First-principles data

NdGdO$_3$ (space group Cmc2$_1$)
functional: r2SCAN
remark: 4f moments left out
total magnetic moment per atom: 0.00 Bohr magnetons per atom

K$_2$Mn$_2$MoN$_4$ (space group P4$_2$/nnm)
functional: r2SCAN
maximum magnetic moment on an individual atom: 3.66 Bohr magnetons
J$_s$: 0.00 T
energy change from FM to the most stable non-FM ordering: -272 meV per magnetic atom

BAsO$_3$ (space group R3)
functional: r2SCAN
mass density: 1.40 g/cm3
formation energy ΔE$_{cp}$ relative to the most competing phases: 43 meV/atom
cohesive energy: 5.38 eV atom⁻¹

RbFeTi3O8 (space group Cm)
functional: r2SCAN+U
mass density: 4.41 g/cm3
formation energy ΔE$_{cp}$ relative to the most competing phases: 14 meV/atom

VCoB (space group Cmcm)
functional: r2SCAN
atomic volume: 9.7 Å^3/atom

Ag2SrZrO4 (space group C2/m)
functional: PBE
computed bandgap: 2.18 eV

KNaMn$_4$P$_4$ (space group P4/mmm)
functional: r2SCAN
total magnetic moment per atom: 0.00 Bohr magnetons per atom

RbB$_2$O$_3$F (space group P3)
functional: r2SCAN
modulus of rigidity (G): 31 GPa
E: 77 GPa

MnCoGa2 (space group P-3m1)
functional: r2SCAN
atomic volume: 14.1 Å^3/atom
experiment: MnCoGa2 (Fm-3m): volume = 12.47 Å³/atom (diffraction)

LaCeTeF$_4$ (space group R3m)
functional: HSE06
computed bandgap: 2.98 eV

Ag$_3$Ca$_2$F$_{13}$ (space group P$\bar{1}$), spin-unpolarized
functional: r2SCAN
formation energy per atom: -2.18 eV atom⁻¹

CsPbBiF$_6$ (space group P$\bar{1}$)
functional: r2SCAN
total magnetic moment per atom: 0.00 Bohr magnetons per atom

LiAg$_2$F$_6$ (space group Pc)
functional: r2SCAN
atomic volume: 13.1 Å^3/atom

HfMn$_2$ (space group R$\bar{3}$m)
functional: r2SCAN
atomic volume: 15.6 Å^3/atom
experiment: HfMn2 (P63/mmc): volume = 14.79 Å³/atom (diffraction)

B$_2$C$_2$N (space group I4$_1$/amd)
functional: r2SCAN
total magnetic moment per atom: 0.00 Bohr magnetons per atom

tetragonal AgGaS$_2$
functional: r2SCAN
mass density: 4.66 g/cm3
formation energy ΔE$_{cp}$ relative to the most competing phases: -80 meV/atom
experiment: density = 4.72 g/cm³ (chalcopyrite, X-ray)

Tl2HgO2 (space group C2221)
functional: r2SCAN+rVV10
modulus of rigidity (G): 11 GPa
E: 28 GPa

KNaMg$_2$F$_6$ (space group Fm$\bar{3}$m)
functional: diffusion Monte Carlo on cohesion (with LDA's fixed nodes)
E$_{coh}$ (DMC): 4.56 eV atom⁻¹

Ba$_2$Sr$_2$Co$_2$Fe$_2$O$_9$ (space group P4/mmm)
functional: r2SCAN
total magnetic moment per atom: 0.00 Bohr magnetons per atom

AgBaSeF (space group P4/nmm)
functional: r2SCAN+rVV10
mass density: 6.48 g/cm3
formation energy ΔE$_{cp}$ relative to the most competing phases: -64 meV/atom
cohesive energy: 4.55 eV atom⁻¹

Ca$_2$H$_3$Br (space group P$\bar{3}$m1)
functional: r2SCANh
total magnetic moment per atom: 0.00 Bohr magnetons per atom

RuOsAl$_2$ (space group Fm$\bar{3}$m)
functional: r2SCAN
atomic volume: 13.4 Å^3/atom

Mn$_7$V$_2$O$_{10}$ (space group P$\bar{1}$)
functional: PBE+U
formation energy per atom: -2.08 eV atom⁻¹

Ti$_2$CuAlB$_5$ (space group Cmcm)
functional: r2SCAN
atomic volume: 9.1 Å^3/atom

Tl$_2$Ag$_2$TeS (space group Pmc2$_1$)
functional: r2SCAN+rVV10
mass density: 8.61 g/cm3
formation energy ΔE$_{cp}$ relative to the most competing phases: 19 meV/atom
cohesive energy: 3.01 eV atom⁻¹

CrP2O6 (space group C2), double counting: following, kelvin: 600
functional: PBEsol+DMFT at 600 K, paramagnetic
largest PM-state long-lived site magnetic moment along one axis calculated with DMFT: 3.9 Bohr magnetons
highest DMFT-calculated instantaneous local moment along the quantization axis: 3.97 Bohr magnetons

SmB3O6 (space group C2)
functional: r2SCAN
atomic volume: 11.0 Å^3/atom
experiment: SmB3O6 (C2/c): volume = 10.00 Å³/atom (diffraction)

double perovskite Sr$_2$NiMoO$_6$ (space group I4/m)
functional: r2SCAN+rVV10
maximum magnetic moment on an individual atom: 1.65 Bohr magnetons
J$_s$: 0.00 T
energy change from FM to the most stable non-FM ordering: -6 meV per magnetic atom
experiment: ordered moment = 1.92 μB (for Ni, 2 K, neutron powder diffraction)

Ca$_2$CrF$_6$ (space group Cmmm)
functional: PBE
computed E$_g$^dir: 2.28 eV

Mn$_3$VF$_8$ (space group P2)
functional: r2SCAN+U
atomic volume: 12.8 Å^3/atom

SrB$_2$O$_3$F$_2$ (space group P2$_1$)
functional: HSE06
computed bandgap: 8.90 eV

CsNaZnCl$_4$ (space group I$\bar{4}$)
functional: r2SCANh
computed E$_g$^dir: 6.14 eV
mass density: 2.60 g/cm3
formation energy ΔE$_{cp}$ relative to the most competing phases: 45 meV/atom